DFT results

AgCu8In3 (P3m1, no. 156), In-site Ge (next to 3 Ag, 12 Cu and 1 In), 1 in every 9 substituted; DFT-PBEsol; substitution energy: 0.6 eV
CuAgAl2S2Te2 (P1, no. 1); DFT-PBEsol; V/N: 23 Å³/atom
aluminium antimonide, Al-site Ta, 1 in every 27 substituted; AM05; net magnetic moment of the simulation cell (spin only): 2 μB; maximum local spin moment: 1.578 μB
HfGe (Cmcm, no. 63), (100) facet, thickness t = 9.3 Å; DFT-HSE06; calculated VBM–CBM gap: 0.0 eV [experiment: bulk HfGe (Pnma): band gap 0 eV (metallic, no gap)]
Ca2Pt2Pd2P3 (I-4m2, no. 119), (100) facet, thickness t = 8.2 Å; DFT-HSE06; density of states within about 0.2 eV of the Fermi energy: 0.370 states/eV per atom
WCo5Al4 (P4/mmm); DFT-r2SCAN; density of states within about 0.2 eV of the Fermi energy: 0.407 states/eV per atom
In3AlSb4 (Cm, no. 8), Sb-site Bi (site 6 of 8), 1 in every 16 substituted; DFT-r2SCAN; unit cell dimension a: 29.96 Å; length of lattice vector b: 4.574 Å; unit-cell edge length c: 7.929 Å; avg. dopant–NN distance (4 neighbors): 2.855 Å; change in average atomic volume: 0.547 %
Ca3Sn (P63/mmc, no. 194), (0001) facet, thickness t = 5.6 Å; DFT-HSE06; calculated VBM–CBM gap: 0.0 eV
NiAs-type PtSn (P63/mmc), Ag substituting for Sn, 1 in 16; SevenNet-l3i5 (machine-learned potential); substitution energy: 1.2 eV
CaYAuSeTe2 (Cmcm, no. 63); r2SCAN+rVV10; calculated widest DOS gap near the Fermi level E_F: 0.942 eV; calculated energy separation between the highest filled and lowest empty states: 0.942 eV
Hf2IrSi2 (P4/mbm, no. 127); DFT-PBEsol; density of states within about 0.4 eV of the Fermi energy: 0.358 states/eV per atom
ScHfRhZn (F-43m, no. 216); DFT-PBEsol; density of states within about 0.4 eV of the Fermi energy: 0.690 states/eV per atom
La2Fe2CoPtB4 (C222, no. 21); DFT (LDA); energy of mixing ΔE_mix (reference states: LaFeCoB2 and LaFePtB2, both in space group I-4m2): -5.987 meV per atom
Mg8SiGe3O16 (Pm, no. 6); SevenNet-0 (machine-learned potential); bulk elastic modulus: 112 GPa
Y3Rh2NiIn3 (P-62m, no. 189), (10-10) facet, thickness t = 19.3 Å; PET-OMat-S (machine-learned potential); γ_surf: 1.2 J m⁻²
HfSn2S4Se2 (C2/m); HSE06+D3(BJ); conduction-band effective mass: 0.77 m0
Nb2Cu3Si (P63/mmc, no. 194), Nb-site Cr, 1 in every 12 substituted; DFT-r2SCAN; density of states within about 0.4 eV of the Fermi energy: 0.731 states/eV per atom; near-E_F spin polarization: -5.66 %; net magnetic moment of the simulation cell (spin only): 3.356 μB; maximum local spin moment: 3.523 μB
MgZrIrAl (F-43m), (110) surface, 6.8 Å film; DFT-r2SCAN; γ_surf: 1.7 J m⁻²
Ti2Sn3SSe9 (P1, no. 1), neutral Se vacancy (site 7 of 9), 30-atom supercell; rVV10; mean radial displacement of the defect's first coordination shell (positive outward): 0.314 Å; maximum host-atom displacement Δr_max: 0.354 Å
CsCu3S2 (P-3m1), Cl substituting for S, 1 in 12; r2SCAN+D3(BJ); substitution energy: 1.5 eV
InGa4As2Sb3 (I-4m2, no. 119), (100) facet, thickness t = 6.4 Å; HISS; calculated smallest direct gap: 0.786 eV
Ta15Nb (Cmmm, no. 65); optB88-vdW; density of states within about 0.4 eV of the Fermi energy: 1.370 states/eV per atom
MgLaZnIn (F-43m, no. 216); DFT-PBEsol; bulk elastic modulus: 55 GPa
Hf4S2Se5Te (P3m1, no. 156); r2SCAN+D3(BJ); unit cell dimension a: 3.742 Å; unit-cell edge length c: 24.86 Å
PtSSe (R-3m, no. 166), freestanding sheet, 2 monolayers; HSE06+BSE; E_b (lowest direct exciton): 0.337 eV; energy of the lowest optically active exciton: 1.758 eV
ScTiIrNi (F-43m, no. 216), (110) facet, thickness t = 10.9 Å; DFT-PBEsol; workfunction: 3.9 eV
MnFeGe (P31m, no. 157), Ge-site Pb (next to 6 Fe and 3 Mn), 1 in every 9 substituted; DFT (LDA); density of states within about 0.4 eV of the Fermi energy: 0.891 states/eV per atom; near-E_F spin polarization: -17.23 %; maximum local spin moment: 2.898 μB
rock salt indium monoarsenide, In-site Sc, 1 in every 16 substituted; DFT-HSE06 (remark: doubtful: it includes the strain energy of another functional's geometry); substitution energy: -2.4 eV
A15 V3Ge, Ge-site Cr, 25% Cr doping; DFT-PBEsol; density of states within about 0.4 eV of the Fermi energy: 1.070 states/eV per atom
In2Al3As3Sb2 (Imm2), neutral Sb-on-Al antisite (site 3 of 3), 50-atom cell, from the pure elements; SevenNet-l3i5 (machine-learned potential); energy of formation: 1.6 eV
SrNiSnGe2 (I4mm, no. 107), neutral Sn vacancy, 25-atom simulation cell, with respect to the elemental phases; DFT-HSE06 (remark: doubtful: it includes the strain energy of another functional's geometry); energy of formation: 1.1 eV
ZrNb2V3Ir2 (C2, no. 5); DFT-PBEsol; ΔH_f: -0.4 eV/atom